Simulation summary

## trigonal Cd4Zn2STe5 [P3m1, No. 156]
GGA-PBEsol results
remark: without LO-TO splitting
highest Γ-point phonon frequency: 274 1/cm

## cubic MgAu4Sn [F-43m, No. 216]
HSE06 hybrid DFT results
remark: without LO-TO splitting
highest Γ-point phonon frequency: 216 1/cm

## Cd3HgS2Se2 [R3m], +3.38% shear strain between [0001] and [11-20]
GGA-PBEsol results
remark: without LO-TO splitting
highest Γ-point phonon frequency: 277 1/cm

## tetragonal Li2BeZnSb2 [P-4m2, No. 115]
PET-OMat-S (machine-learned potential) results
remark: without LO-TO splitting
highest Γ-point phonon frequency: 394 1/cm

## hexagonal Ti2AuAgAl2 [P-6m2, No. 187]
EAM (force field) results
remark: without LO-TO splitting
highest Γ-point phonon frequency: 269 1/cm

## monoclinic K2SnHfSe4 [P2/m, No. 10], [100]–[010] shear strain: +1.12%
GGA-PBEsol results
remark: without LO-TO splitting
highest Γ-point phonon frequency: 181 1/cm

## orthorhombic Ba3SnO [Imma, No. 74]
GGA-PBEsol results
remark: without LO-TO splitting
highest Γ-point phonon frequency: 287 1/cm

## orthorhombic indium niobate [Pnc2, No. 30], (001) biaxial strain, ε = -2.4%
GGA-PBEsol results
remark: without LO-TO splitting
highest Γ-point phonon frequency: 837 1/cm
experiment: unstrained InNbO4 (P2/c): highest zone-centre phonon = 817 cm⁻¹ (powder, Raman spectroscopy)